Within PET-OMat-S (machine-learned potential), cubic FeCo [Pm-3m] (in the unit cell of TiCo) is found to have a bulk modulus K of 138 GPa. In experiments on unstrained FeCo (Pm-3m), the bulk modulus is 188 GPa (300 K).
Within PBE, rhombohedral InBPSb [R3m] is found to have a bulk modulus K of 69 GPa.